Task: estimate the DFT (PBE) result for Nd2O2Se (#164) (under biaxial strain of -1% in the (0001) plane).
Answer: total magnetic moment per atom 1.20 μ_B/atom

Q: What does LAK give for Ni2PdPtFe2 (#10) (applied [001]–[010] shear of +2.25%)?
A: The total magnetic moment per atom is 1.39 μ_B/atom.

Q: What does optB86b-vdW give for IrFeVGe (#216) (remark: not the ground state)?
A: The total magnetic moment per atom is 0.48 μ_B/atom.

Task: estimate the DFT (PBEsol) result for FeNiB2 (Imma).
Answer: total magnetic moment per atom 0.18 μ_B/atom

Task: estimate the DFT (PBEsol) result for Co3Cu5 (#187).
Answer: total magnetic moment per atom 0.60 μ_B/atom

Q: What does DFT (PBEsol) give for CuNi2Co2 (#160) (under biaxial strain of +1.5% in the (0001) plane)?
A: The total magnetic moment per atom is 0.85 μ_B/atom.

Task: estimate the DFT (PBEsol) result for FeCoNi2 (I-4m2).
Answer: total magnetic moment per atom 1.39 μ_B/atom

Q: What does DFT (PBEsol) give for Heusler Pd2MnSb (-0.8% uniaxial deformation along [001])?
A: The total magnetic moment per atom is 1.06 μ_B/atom.
Measurements on unstrained Pd2MnSb (Fm-3m) find a saturation moment per atom of 1.1 μB (powder).

Task: estimate the WC result for Ni3Co3Fe2 (#47).
Answer: total magnetic moment per atom 1.51 μ_B/atom

Task: estimate the DFT (PBE) result for NiPt2Fe (#65) (under biaxial strain of +2% in the (001) plane).
Answer: total magnetic moment per atom 0.00 μ_B/atom

Task: estimate the DFT (PBE) result for Co (#225).
Answer: total magnetic moment per atom 1.67 μ_B/atom
Measurements on it find a saturation moment per atom of 1.8 μB (fcc).

Task: estimate the PBE+U result for MnMg2P2O8 (#14).
Answer: total magnetic moment per atom 0.00 μ_B/atom

Q: What does r2SCAN meta-GGA give for NaYCr2O6 (Pmn21)?
A: The total magnetic moment per atom is 0.40 μ_B/atom.

Q: What does DFT (PBE) give for BiCo3InS2 (#166) (+3% (0001) biaxial strain, out-of-plane dimension fixed)?
A: The total magnetic moment per atom is 0.14 μ_B/atom.

Q: What does PBE+rVV10L give for VWS2Se2 (#156) (under biaxial strain of -1% in the (0001) plane)?
A: The total magnetic moment per atom is 0.14 μ_B/atom.

Task: estimate the HSEsol result for a nanosheet of NiCl2.
Answer: total magnetic moment per atom 0.67 μ_B/atom

Q: What does DFT (PBEsol) give for NiCoK2F6 (#123) (+1% (001) biaxial strain, out-of-plane dimension fixed) (remark: doubtful: the run may have ended in a false, metastable or unconverged electronic or spin state)?
A: The total magnetic moment per atom is 0.34 μ_B/atom.

Q: What does DFT (PBE) give for Mn4TbLu (#216) (remark: doubtful)?
A: The total magnetic moment per atom is 1.54 μ_B/atom.

Q: What does DFT (PBEsol) give for VPtNi2Si4 (Pm)?
A: The total magnetic moment per atom is 0.07 μ_B/atom.

Q: What does TPSS give for CoCu2 (Fm-3m)?
A: The total magnetic moment per atom is 0.65 μ_B/atom.

Q: What does DFT (PBE) give for Ni3PdFe2Mn2 (#47) (-1.5% uniaxial deformation along [010])?
A: The total magnetic moment per atom is 1.84 μ_B/atom.

Task: estimate the LDA (VWN) result for MnPtPd2Ni4 (Pmmm).
Answer: total magnetic moment per atom 0.82 μ_B/atom

Q: What does rev-vdW-DF2 give for NiMnCl2I2 (#8) (+0.8% uniaxial deformation along [001])?
A: The total magnetic moment per atom is 1.16 μ_B/atom.

Q: What does DFT-LDA give for NiCoO3 (#148) (under biaxial strain of -4.5% in the (0001) plane)?
A: The total magnetic moment per atom is 0.20 μ_B/atom.

Task: estimate the PBE+U result for Li3MnF7 (R3m).
Answer: total magnetic moment per atom 0.27 μ_B/atom

Task: estimate the DFT (PBEsol) result for Cr2CuS2Te2 (#8).
Answer: total magnetic moment per atom 0.74 μ_B/atom

Q: What does DFT (PBEsol) give for NbFeBa2O6 (#123) (under biaxial strain of +0.8% in the (001) plane)?
A: The total magnetic moment per atom is 0.40 μ_B/atom.

Task: estimate the r2SCAN meta-GGA result for VTiHf2O8 (#8) (under biaxial strain of +1% in the (100) plane).
Answer: total magnetic moment per atom 0.08 μ_B/atom

Task: estimate the DFT (PBEsol) result for Ni5Pt3CoFe3 (#47) (applied [001]–[100] shear of +0.75%).
Answer: total magnetic moment per atom 1.25 μ_B/atom

Q: What does PW91 give for B2 CuTi?
A: The total magnetic moment per atom is 0.44 μ_B/atom.

Q: What does DFT (PBEsol) give for CoFe (Cmmm) (-1% uniaxial strain along [001]) (remark: doubtful)?
A: The total magnetic moment per atom is 2.13 μ_B/atom.
As measured, unstrained CoFe (Pm-3m) has a saturation moment per atom of 2.42 μB (ordered alloy).

Task: estimate the DFT (PBE) result for NbRuPb2O6 (#123) (under biaxial strain of +1% in the (001) plane).
Answer: total magnetic moment per atom 0.11 μ_B/atom